ZrSe2 (R3m)
functional: TM
calculated band gap: 0.00 eV
lab value: ZrSe2 (P-3m1): band gap = 1.18 eV

ScAlTe2 (P-3m1), 4 + 4 superlattice
functional: DFT-HSE06
calculated band gap: 0.00 eV

In2O, nanosheet
functional: LDA (VWN)
calculated band gap: 0.00 eV

Mg2ZnCdSSe3 (Cm), 2 + 2 superlattice
functional: DFT-HSE06
calculated band gap: 2.56 eV

TaPtSe3Te (P3m1)
functional: HSE06+D3(BJ)
calculated band gap: 0.00 eV

LaPdGe2 (Cmcm)
functional: DFT-r2SCAN
calculated band gap: 0.00 eV

Pt6AlGa (Fm-3m), 1 + 1 superlattice
functional: r²SCAN+rVV10
calculated band gap: 0.00 eV

CoSe, nanosheet, two layers, turned 180°, Se over Co
functional: DFT-HSE06
calculated band gap: 0.00 eV

V4MoWMnFe (Pmm2), 1 + 1 superlattice
functional: HISS
calculated band gap: 0.00 eV

Mn2FeGa (P4/mmm)
functional: PBEsol+DMFT
calculated band gap: 0.00 eV

HfTiV6 (P21/m), 2 + 2 superlattice
functional: DFT-HSE06
calculated band gap: 0.00 eV

VRuNiPt (Pmmm)
functional: DFT-r2SCAN
calculated band gap: 0.00 eV

YInO3 (P63/mmc)
functional: GW (G₀W₀@PBEsol)
calculated band gap: 3.42 eV
lab value: YInO3 (P63cm): band gap = 3.8 eV (powder, diffuse reflectance edge)

Zr4CN2 (I-4m2)
functional: DFT-PBEsol
calculated band gap: 0.00 eV

CdHgTe2 (P4/mmm), 3 + 3 superlattice
functional: DFT-HSE06
calculated band gap: 0.00 eV

KScO2 (P63/mmc)
functional: DFT (LDA)
calculated band gap: 3.69 eV